Simulation summary

Compound; Symmetry; System; experiment; Theory; Average volume per atom [A^3/atom]
TiRuCu4; F-43m; -; -; r2SCAN-L; 12.7
Zr3TaV4Ge4; I4mm; -; -; SOGGA; 15.9
AgI; Cmme; -; AgI (P6mm): volume = 34.45 Å³/atom (diffraction); HSE06+D3(BJ); 32.9
CdBiP; I2_12_12_1; -; -; r2SCAN meta-GGA; 27.7
Sn2PtSe5S; Cm; -; -; rVV10; 25.2
AgCuMgSnTe4; I-4; +1% uniaxial deformation along [001]; -; r2SCAN meta-GGA; 31.8
ordered MoGe0.5Si1.5; C2; -; -; r2SCAN meta-GGA; 13.7
AuCu2SbS4; I-42m; -1% uniaxial strain along [001]; -; r2SCAN meta-GGA; 20.6
ordered Cu5Sn0.5Ge0.5; C2/m; at 1.5 gigapascals; -; HISS; 12.8
Pb4SnS3Se2; Imm2; -; -; r2SCAN+SOC; 27.6
KRbAgRhF6; F-43m; -; -; OFR2; 15.8
BeO; F-43m; -; BeO (P63mc): volume = 6.90 Å³/atom (diffraction); DFT (PBEsol); 6.9